PBE run on kalininite (ZnCr2S4) (remark: in its own antiferromagnetic order) finished: magnetic moment = 0.00 μ_B/atom [measured: saturation moment per atom 0.8571 μB (single crystal, in a saturating field, 1.5 K, pulsed-field magnetisation)]
PET-MAD (a learned potential that was trained on r2SCAN), at its own relaxed structure and not DFT's run on D024 TiPd3 finished: ΔE_f = -0.67 eV/atom [measured: formation enthalpy -260 kJ/mol (powder, direct synthesis calorimetry)]
vdW-DF-cx run on olivine Tm2ZnS4 finished: lattice parameter a = 13.219 Å, b = 7.703 Å, c-axis length = 6.232 Å [measured: a = 13.308, b = 7.769, c = 6.285 Å (diffraction, on the paper's own axes)]
revTPSS run on CrVO4-type InVO4 finished: calculated band gap = 3.24 eV
HSE06 run on thallium mercury chloride TlHgCl3 (Pnma), geometry: r2SCAN-rVV10 finished: calculated band gap = 3.45 eV [measured: band gap 2.74 eV (single crystal, 292 K, optical absorption edge)]
revTPSS run on Ta2AlC MAX phase finished: elastic stiffness constant C33 = 347 GPa, elastic stiffness constant C44 = 164 GPa, elastic stiffness constant C66 = 118 GPa
r2SCAN0 run on orthorhombic As2O5 finished: ΔE_f = -1.23 eV/atom [measured: formation enthalpy -924.9 kJ/mol]
MS2 run on TbB4 (P4/mbm) finished: ΔE_f = -0.61 eV/atom
HSE06 run on NdPO4 (P21/c) finished: high-frequency relative permittivity = 3.17
BEEF-vdW run on K3B6O10Br (R3m) finished: ΔE_f = -2.35 eV/atom
HSE06, corrected for spin-orbit coupling run on half-Heusler YPtSb finished: ΔE_f = -1.41 eV/atom
optB88-vdW run on Mn5Si3-type Ti5Si3 finished: bulk elastic modulus = 139 GPa [measured: bulk modulus 140 GPa (single crystal, Hill average of elastic constants measured by resonance)]
BLYP run on wurtzite-derived BeSiN2 finished: cell volume per atom = 8.6 Å3/atom [measured: volume 8.36 Å³/atom (diffraction)]
HSE06 run on Pd2TiIn (Fm-3m) finished: cell volume per atom = 16.5 Å3/atom
PBE run on LaRu4P12 (Im-3) finished: magnetic moment = 0.00 μ_B/atom
PET-OMat, harmonic, on a structure that the potential relaxed and DFT didn't run on LiH (Fm-3m) finished: TO phonon wavenumber at the Brillouin zone centre = 604 cm⁻¹ [measured: zone-centre TO phonon 584 cm⁻¹ (table mostly at 300 K)]
BEEF-vdW run on 2H-WSe2 (P63/mmc) finished: calculated band gap = 1.31 eV [measured: band gap 1.2 eV (2H)]
RPBE run on Yb2Ti2O7 (Fd-3m) finished: ΔE_f = -2.83 eV/atom
HSE06+D3 run on beta-GeS2 finished: calculated smallest valence-to-conduction band separation at the same k-point = 3.50 eV
LAK run on MnGeO3 (Pbca) finished: μ_spin(Mn) = 4.20 Bohr magnetons [measured: ordered moment 4.37 μB (orthopyroxene (enstatite type), for Mn, 1.1 K, first Mn sublattice, neutron diffraction)]
rVV10 run on cubic Mg2Ge finished: elastic stiffness constant C33 = 104 GPa, elastic stiffness constant C44 = 41.2 GPa, elastic stiffness constant C66 = 41.2 GPa [measured: C44 46.5 GPa (sound velocities)]
revPBE+D3 run on delafossite CuInO2 (R-3m) finished: cell volume per atom = 13.9 Å3/atom [measured: volume 13.60 Å³/atom (diffraction)]
PBEsol run on Rh2TiSn intermetallic (I4/mmm) finished: ΔE_f = -0.75 eV/atom
HSE06 run on klockmannite CuSe (P63/mmc), on the r2SCAN structure finished: calculated band gap = 0.00 eV
PBE run on monoclinic GaTe (C2/m) finished: ΔE_f = -0.37 eV/atom [measured: formation enthalpy -78.8 kJ/mol (298 K, calorimetry)]
PBE run on 1:2 ordered perovskite Ba3MgTa2O9 finished: high-frequency relative permittivity = 4.56
vdW-DF-cx run on potassium gadolinium fluoride K3GdF6 (P21/c) finished: ΔE_f = -3.37 eV/atom
B3LYP run on C-type Lu2O3 finished: calculated smallest valence-to-conduction band separation at the same k-point = 5.63 eV [measured: band gap 5.8 eV (cubic)]
r2SCAN0 run on anatase TiO2 (I41/amd) finished: lattice parameter a = 3.750 Å, c-axis length = 9.529 Å [measured: a = 3.78, c = 9.51 Å (anatase, 300 K)]
r2SCAN+D4 run on La2O2(SO4) (C2/c) finished: ΔE_f = -3.01 eV/atom
r2SCAN, Reuss's bound at 300 K run on YAG (Y3Al5O12) (Ia-3d) finished: bulk elastic modulus = 180 GPa [measured: bulk modulus 180 GPa]
HSE06 run on rubidium indium sulfide RbInS2 (C2/c) finished: calculated band gap = 3.23 eV